MS-B86bl gives B19 TiAu in Pmma a DOS within ~0.2 eV of EF of 0.788 states/eV per atom, an average vF of 3.454 10⁵ m/s, a degree of spin polarisation around EF of 12.82 % and a maximum spin magnetic moment on a single atom of 0.838 μ_B. In the lab, it shows an ordered moment of 0.15 μB (orthorhombic Pmma, for Ti, neutron diffraction).

r2SCAN+SOC gives Hf6PtAl2 in P-62m a DOS within ~0.2 eV of EF of 0.745 states/eV per atom.

r²SCAN gives Fe3Ge2Sn in P6/mmm (ε_[11-20] = -1.5%, uniaxial) a DOS within ~0.2 eV of EF of 0.534 states/eV per atom, a degree of spin polarisation around EF of -2.93 %, a maximum spin magnetic moment on a single atom of 2.388 μ_B, an E_strained − E_unstrained of 2.174 meV atom⁻¹ and a longitudinal stress in uniaxial tension (+) or compression (−) of -3.177 GPa.

r2SCAN+D3(BJ)-ATM gives MoP3TaW in R3 a DOS within ~0.2 eV of EF of 0.471 states/eV per atom.

GGA-PBEsol predicts that W2GeSi3 in Cm has a DOS within ~0.2 eV of EF of 0.111 states/eV per atom, a VRH shear modulus G of 187.8 GPa, a VRH-averaged elastic modulus E of 439.3 GPa, a Drude plasma energy ħω_p averaged over directions of 2.776 eV, a (ρλ)_avg over directions of 44.57 10⁻¹⁶ Ω m² and a Poisson's ratio (Voigt–Reuss–Hill average) of 0.170.

r²SCAN gives γ-FeSi2 (biaxially strained by +3.6% in the (001) plane) a DOS within ~0.2 eV of EF of 0.816 states/eV per atom, an average vF of 4.303 10⁵ m/s, an E_strained − E_unstrained of 15.31 meV atom⁻¹ and an average in-plane normal stress (+ tensile, − compressive) of 6.369 GPa.

r²SCAN predicts that Al2CNTa4 in P-3m1 has a DOS within ~0.2 eV of EF of 0.251 states/eV per atom.

HSE gives PdV in P4/mmm a DOS within ~0.2 eV of EF of 0.663 states/eV per atom and an average vF of 5.266 10⁵ m/s.

r2SCAN+SOC gives HfNb2N in P4/nmm a DOS within ~0.2 eV of EF of 0.741 states/eV per atom.

HSE predicts that Ge2TaTi3 in I4mm has a DOS within ~0.2 eV of EF of 0.546 states/eV per atom.

HSEsol gives MoW3 in Immm (+2% biaxial strain in the (010) plane, other dimensions held) a DOS within ~0.2 eV of EF of 0.347 states/eV per atom, an average vF of 8.403 10⁵ m/s, an E_strained − E_unstrained of 28.56 meV atom⁻¹ and an average in-plane normal stress (+ tensile, − compressive) of 14.15 GPa.

LDA predicts that GaIn in P4/mmm has a DOS within ~0.2 eV of EF of 0.391 states/eV per atom.

r2SCAN-L gives Co2STe in P-4m2 a DOS within ~0.2 eV of EF of 0.803 states/eV per atom and an average vF of 3.000 10⁵ m/s.

HISS+SOC gives AuCu5 in P-62m (keeping the AuZn5 lattice) a DOS within ~0.2 eV of EF of 0.242 states/eV per atom.

HSE gives NiAg5 in Cmmm (+1.5% biaxial strain in the (001) plane) a DOS within ~0.2 eV of EF of 0.285 states/eV per atom, an E_strained − E_unstrained of 1.532 meV atom⁻¹ and an average in-plane normal stress (+ tensile, − compressive) of 0.947 GPa.

SOGGA11 predicts that HfPdTiZr in P4mm has a DOS within ~0.2 eV of EF of 1.005 states/eV per atom and an average vF of 2.836 10⁵ m/s.